Calculations on Al16Os7Sc6 (Fm-3m, No. 225) with r²SCAN yield a volume of 16 A^3/atom.

Calculations on Ni2ScLi3 (P3, No. 143) with r²SCAN yield a volume of 15 A^3/atom.

Calculations on AlInBaSi (Cmcm, No. 63) with r²SCAN yield a volume of 26 A^3/atom.

With r²SCAN, we obtain for Be2Co3V (Cmcm, No. 63) a volume of 10 A^3/atom.

With r2SCAN+rVV10, we obtain for MnVK2H6 (Fm-3m, No. 225) a volume of 12 A^3/atom.

With r²SCAN, we obtain for GaScO (R-3m, No. 166) a volume of 16 A^3/atom.

Calculations on Mo2AlN5 (P-3, No. 147) with r²SCAN yield a volume of 14 A^3/atom.

Calculations on TaCuF8 (Cmcm, No. 63) with r2SCAN+rVV10 yield a volume of 13 A^3/atom.

Calculations on NiCoCr3SiC (F-43m, No. 216) with r²SCAN yield a volume of 11 A^3/atom.

With r²SCAN, we obtain for Ca2NaSe (P4/nmm, No. 129) a volume of 34 A^3/atom.

Calculations on MgVO3 (Cmcm) with r2SCAN+U yield a volume of 14 A^3/atom. As measured, MgVO3 (Cmmm) has a volume of 13.88 Å³/atom (diffraction).

With r²SCAN, we obtain for Mn2Ba2OSe2F2 (I4/mmm, No. 139) a volume of 20 A^3/atom.

Calculations on Y5ThCo3C6 (Imm2) with r²SCAN yield a volume of 16 A^3/atom.

With r2SCAN+rVV10, we obtain for TiSeF8 (P-42_1c, No. 114) a volume of 15 A^3/atom.

Calculations on AgGeSiTe4 (C2/c, No. 15) with r2SCAN+rVV10 yield a volume of 31 A^3/atom.

With r²SCAN, we obtain for Mn3Nb2Te (C2, No. 5) a volume of 16 A^3/atom.

Calculations on TaSc2FeS6 (P3m1, No. 156) with r2SCAN+rVV10 yield a volume of 20 A^3/atom.

With r²SCAN, we obtain for IrCoTi4 (P4/mmm, No. 123) a volume of 15 A^3/atom.

Calculations on Mn4Cr2GeSiC2 (Amm2, No. 38) with r²SCAN yield a volume of 12 A^3/atom.

With r2SCAN+rVV10, we obtain for VNb2Se9 (P2_1/m, No. 11) a volume of 21 A^3/atom.

Calculations on SnAlInO5 (C2/m, No. 12) with r2SCAN+rVV10 yield a volume of 14 A^3/atom.

Calculations on NiCm2HfAs2F4 (P3m1) with HSE yield a volume of 16 A^3/atom.

Calculations on Re2Si3 (I4/mmm) with r²SCAN yield a volume of 13 A^3/atom.

With r²SCAN, we obtain for Al2Pt2Ba (I4/mmm, No. 139) a volume of 22 A^3/atom.

With r²SCAN, we obtain for Na2HfS3 (C2/m) a volume of 21 A^3/atom.

With r²SCAN, we obtain for Ag2SiO5 (P2, No. 3) a volume of 15 A^3/atom.

With r²SCAN, we obtain for GaAuBaO4 (Pnna, No. 52) a volume of 15 A^3/atom.

With r2SCAN+rVV10, we obtain for GeV3OS4 (P-1, No. 2) a volume of 18 A^3/atom.

With r2SCAN+rVV10, we obtain for CuAlSnF7 (P1) a volume of 13 A^3/atom.

With r2SCAN+U, we obtain for V10Ti3O16 (P1, No. 1) a volume of 11 A^3/atom.

With r²SCAN, we obtain for ScFeSi (Pnma) a volume of 15 A^3/atom.

Calculations on Zn4Fe2Lu (I4/mmm, No. 139) with r²SCAN yield a volume of 15 A^3/atom.